Simulation summary

- tetragonal ZnHg$_4$S$_4$Te (I$\bar{4}$): DFT-HSE06 heat of formation -0.37 eV/atom
- rhombohedral Hf$_3$Se$_5$Te (R3): rVV10 heat of formation -1.19 eV/atom
- Ag2SbS3 (Imm2): DFT-r2SCAN bulk modulus B$_0$ 35 GPa
- Sr2Pd (I4/mmm): AM05 average volume per atom 33.7 Å3/atom
- In2BiSbS6 (Pmn21): DFT-r2SCAN ω$_{max}$(Γ) of the simulation cell 322.7 cm^-1, excess enthalpy over a mechanical mixture of Pnma InSbS$_3$ and Pnma InBiS$_3$ 2.325 meV per atom
- orthorhombic MgPbTi$_2$O$_6$ (Pmm2): DFT-r2SCAN heat of formation -2.81 eV/atom
- monoclinic CaRuCdH$_6$ (Cm): DFT-r2SCAN average volume per atom 9.5 Å3/atom
- N (P63/mmc), at 1 GPa: DD-PBE0 calculated minimum direct energy gap 13.81 eV [experimental value: N2 (Pa-3): optical gap = 8.5 eV (film, 6 K, VUV absorption)]
- MgSc2HfO6 (R-3): DFT-PBEsol lowest zone-center optical phonon frequency (negative if imaginary) 130.5 cm^-1, average high-frequency dielectric constant 4.158, average lattice thermal conductivity at room temperature 8.681 W/m-K, lattice thermal conductivity κ$_⊥$ (normal to c) at room temperature 10.58 W/m-K, lattice thermal conductivity parallel to c (300 K) 4.877 W/m-K, isotropic average of the lattice thermal conductivity tensor at room temperature in the absence of isotopic disorder 8.713 W/m-K
- tetragonal BaSrCuO$_2$Se (I4/mmm), +0.5% equibiaxial strain in (001): DFT-r2SCAN out-of-plane strain normal to (001) -0.265 %
- trigonal In$_2$GaAlSb$_4$ (P3m1): DFT-HSE06 (remark: doubtful) calculated band gap E$_g$ 0.25 eV
- hexagonal Mg$_2$CdBN$_3$ (P6$_3$/mmc): DFT-PBEsol (remark: without LO-TO splitting) top zone-centre optical mode 1754 cm^-1
- orthorhombic SiGeCl$_4$ (Pmn2$_1$), +3% (100) biaxial strain, out-of-plane dimension fixed: PBEsol+D3(BJ) calculated band gap E$_g$ 1.88 eV
- monoclinic Hg$_2$Al (P2$_1$/m): DFT-PBEsol average volume per atom 21.2 Å3/atom
- tetragonal PtCu$_4$ (I4/m): DFT (LDA) density of states within about 0.2 eV of the Fermi energy 0.308 states/eV per atom
- HfTaCN (Pmma), on the lattice of HfZrCN: DFT-r2SCAN electrical resistivity at 300 K 52.2 micro-ohm cm
- rhombohedral Cs$_2$KCu$_3$As$_2$ (R$\bar{3}$m): DFT-PBEsol (remark: doubtful) effective mass of electrons 0.54 m0
- trigonal In$_2$GaN$_3$ (P$\bar{3}$m1): GFN1-xTB (tight binding) average volume per atom 13.1 Å3/atom
- MnSb2O6 (P-31m): DFT-HSE06 average volume per atom 12.2 Å3/atom [experimental value: volume = 12.16 Å³/atom (298 K, diffraction)]
- YLuV2O8 (I-4): DFT-PBEsol bulk modulus B$_0$ 158 GPa
- cubic Rb$_2$LiAsF$_6$ (Fm$\bar{3}$m): DFT-r2SCAN heat of formation -2.71 eV/atom
- CsKAgF5 (Pmmm): DFT (LDA) (remark: doubtful: the cell and its end members may not have kept one structure) excess enthalpy over a mechanical mixture of P4/mmm Cs$_2$AgF$_5$ and P4/mmm K$_2$AgF$_5$ -1.859 meV per atom
- RuNi2Zn3 (P4/mmm): DFT-PBEsol density of states within about 0.2 eV of the Fermi energy 0.797 states/eV per atom, single-crystal elastic constant C11 189.8 GPa, single-crystal elastic constant C12 196.4 GPa, single-crystal elastic constant C13 166.4 GPa, single-crystal elastic constant C33 225.1 GPa, single-crystal elastic constant C44 124.6 GPa
- orthorhombic In$_4$S$_4$TeSe (Imm2): MACE-MPA-0+D3(BJ) (machine-learned potential) bulk modulus B$_0$ 19 GPa
- OBr2 (I41/amd): HISS calculated minimum direct energy gap 2.523 eV
- Ag3GaP2O8 (C2/m): DFT-HSE06 calculated band gap E$_g$ 3.19 eV
- C2SbO3 (C2/m): rVV10 (remark: doubtful: it relaxed to a cell whose proportions differ from the given one's by over 8%) bulk modulus B$_0$ 42 GPa
- tetragonal lithium zinc phosphate (I$\bar{4}$): EV93 effective mass of electrons 0.57 m0
- trigonal Pt$_9$Al$_2$Ga (P$\bar{3}$m1): DFT-PBEsol average volume per atom 14.6 Å3/atom
- monoclinic Ag$_2$CdSnS$_2$Se$_2$ (C2): r2SCAN+D3(BJ) effective mass of electrons 0.09 m0
- tetragonal CsRbTe (P4/nmm), +1.5% equibiaxial strain in (001): DD-RSH-CAM calculated minimum direct energy gap 3.716 eV
- tetragonal AgCuTlInSe$_4$ (I$\bar{4}$): DFT-PBEsol heat of formation -0.28 eV/atom